EuHg (Pm-3m): calculated and measured properties

Volume
- calculated, r2SCAN meta-GGA: 28.73 Å³/atom
- calculated, HSE12s: 31.56 Å³/atom
- calculated, DFT (PBEsol): 27.35 Å³/atom
- calculated, HSE06 hybrid DFT: 30.84 Å³/atom
- calculated, PET-OMat-S (machine-learned potential): 29.62 Å³/atom
- measured: 29.21 Å³/atom (diffraction)

Lattice constant a
- calculated, DFT (PBEsol): 3.797 Å
- measured: 3.88 Å (CsCl type, 298 K)